Calculated properties

Within DFT-PBEsol, Sn5Se5S [Cm] is found to have an E$_{f}$ of -0.41 eV atom⁻¹.

Within r²SCAN+SOC, In$_{2}$Ta$_{3}$Hf$_{3}$ [I4mm] is found to have a volume of 20.2 Å3/atom.

Within BEEF-vdW, SnV$_{2}$HfS$_{8}$ [P2/m] (remark: doubtful: it relaxed to a cell whose proportions differ from the given one's by over 8%) is found to have an E$_{f}$ of -0.88 eV atom⁻¹.

B2 RuAl [Pm-3m] was studied in MACE-MPA-0 (machine-learned potential), where its volume equals 13.6 Å3/atom. Measurements on RuAl (Pm-3m) find a volume of 13.39 Å³/atom (diffraction).

MoLuN$_{2}$ [R$\bar{3}$m] was studied in DFT-PBEsol, where its density of states within about 0.2 eV of the Fermi energy equals 0.380 states/eV per atom and its average v$_{F}$ equals 4.647 10⁵ m/s.

C$_{8}$H$_{10}$N$_{2}$ [P2$_{1}$/c] was studied in r²SCAN+D3(BJ), where its volume equals 8.6 Å3/atom. In the lab, C8H10N2 (P21/c) shows a volume of 9.35 Å³/atom (295 K, diffraction).

Within DFT-HSE06, Cu$_{3}$FrS$_{2}$ [P$\bar{3}$m1] is found to have a volume of 29.9 Å3/atom.

Within DFT-HSE06, ilmenite-type SnZnO$_{3}$ (+1.5% [11$\bar{2}$0]/[0001] shear strain) is found to have a calculated smallest direct gap of 3.362 eV and a median of the optical transition energies of 10.54 eV. Measurements on unstrained SnZnO3 (R-3) find an optical gap of 3.7 eV (at an unstated temperature, by optical absorption).

Within DFT-PBEsol, Li$_{5}$NaS$_{6}$ [R32] (remark: doubtful: the gap is so narrow that the bands may be crossed or inverted) is found to have a calculated band gap E$_{g}$ of 0.02 eV.

AlGa$_{3}$PAs$_{3}$ [Pmm2] (uniaxial strain ε = +3% along [100]) was studied in PET-OMat-S (machine-learned potential), where its volume equals 23.3 Å3/atom.

Within HISS, IrCo2NiAl4 [R-3m] is found to have a calculated band gap E$_{g}$ of 0.00 eV.

alpha-WCl$_{6}$ (+4.5% [1$\bar{1}$00]/[11$\bar{2}$0] shear strain) was studied in r²SCAN+D3(BJ), where its ΔE vs. the undeformed cell equals 1.226 meV/atom and its shear stress component equals 0.341 GPa.

Within MS-B86bl, Au$_{3}$Li$_{2}$Er [P4/mmm] (remark: not the ground state; doubtful: the cell isn't fully relaxed) is found to have an E$_{f}$ of -0.66 eV atom⁻¹.

GaPt$_{2}$RhSc$_{4}$ [R$\bar{3}$m] was studied in DFT-r2SCAN, where its E$_{f}$ equals -1.09 eV atom⁻¹.

Within DFT-HSE06, Zr2Si [I4/mcm] (remark: doubtful: it includes the strain energy of another functional's geometry) is found to have an E$_{f}$ of -0.87 eV atom⁻¹. Experimentally, it has a formation enthalpy of -208.5 kJ/mol (tetragonal).

Within DFT-r2SCAN, B2 CsBr is found to have a conduction-band effective mass of 0.32 mₑ.

Si$_{2}$HCl$_{5}$ [P2$_{1}$/c] was studied in r²SCAN+D3(BJ), where its directionally averaged hole effective mass (harmonic mean) equals 2.904 mₑ.

Within DFT-r2SCAN, CaLa2Ni4Ga2 [C2/m] (+2.25% shear strain between [001] and [010]) is found to have a calculated band gap E$_{g}$ of 0.00 eV.

Within SevenNet-0 (machine-learned potential), In$_{8}$N$_{2}$AsP$_{3}$Sb$_{2}$ [C2] (remark: without LO-TO splitting) is found to have a highest optical phonon frequency at Γ of 373 cm^-1.

Within OFR2, Hf$_{2}$Si [I4/mcm] is found to have a density of states within about 0.2 eV of the Fermi energy of 0.398 states/eV per atom.

Within DFT-PBEsol, Ga$_{3}$CuLa [I4mm] (under uniaxial strain of +2% in the [110] direction, other dimensions fixed) is found to have a density of states within about 0.2 eV of the Fermi energy of 0.326 states/eV per atom and a ΔE vs. the undeformed cell of 2.731 meV/atom.

Within DFT-PBEsol, Co$_{3}$Mn$_{2}$Ge [P$\bar{3}$m1] (under 6 GPa pressure) is found to have a v$_{t}$ (polycrystal) of 3.569 km s⁻¹ and a θ$_{D}$ from the mean sound velocity of 534.6 K.

Within HSE12s, Bi$_{2}$AcLi$_{2}$Na [P$\bar{3}$m1] is found to have a calculated smallest direct gap of 1.331 eV.

Cu2CdIn2Se5 [Cm] (+1.6% biaxial strain in the (001) plane) was studied in DFT-r2SCAN, where its ΔE vs. the undeformed cell equals 2.614 meV/atom and its avg. in-plane stress (+ = tension) equals 1.018 GPa.

Within v2-sregTM, Co$_{7}$Ti [P$\bar{6}$m2] ((0001) biaxial strain, ε = -1.5%) (remark: doubtful) is found to have a density of states within about 0.2 eV of the Fermi energy of 1.012 states/eV per atom, a spin polarization ratio near the Fermi energy of -60.39 % and a maximum atom-resolved spin moment of 1.567 Bohr magnetons.

Within DFT-r2SCAN, Fr$_{3}$HF$_{2}$ [P$\bar{3}$m1] is found to have a directionally averaged hole effective mass (harmonic mean) of 7.403 mₑ, a G$_{Hill}$ of 8.88 GPa, an E$_{VRH}$ of 22.86 GPa, an elastic modulus C$_{11}$ of 29.02 GPa and an elastic modulus C$_{12}$ of 10.96 GPa.

Within DFT-r2SCAN, Ti7InN2 [Fm-3m] is found to have a volume of 14.5 Å3/atom.

Within PET-OMat-S+D3(BJ) (machine-learned potential), ZrZnCu$_{2}$S$_{4}$ [Pmn2$_{1}$] is found to have a wavenumber of the lowest-lying optical phonon at the Brillouin zone centre (negative if imaginary) of 43.70 cm^-1.

Within DFT-HSE06, MnNi5Ga6 [Immm] (-1% biaxial strain in the (001) plane) (remark: not the ground state; doubtful: it relaxed to a cell whose proportions differ from the given one's by over 8%) is found to have a volume of 12.5 Å3/atom.

In$_{2}$AuNi$_{2}$ [P3m1] (under 8 GPa pressure) was studied in DFT-r2SCAN, where its volumetric strain equals -5.451 %.

SbOBr [P4/nmm] ((001) biaxial strain, ε = +4.5%) was studied in rev-vdW-DF2, where its volume equals 20.6 Å3/atom.

CoWSi [F$\bar{4}$3m] was studied in r²SCAN+rVV10, where its density of states within about 0.2 eV of the Fermi energy equals 1.355 states/eV per atom and its average v$_{F}$ equals 2.358 10⁵ m/s.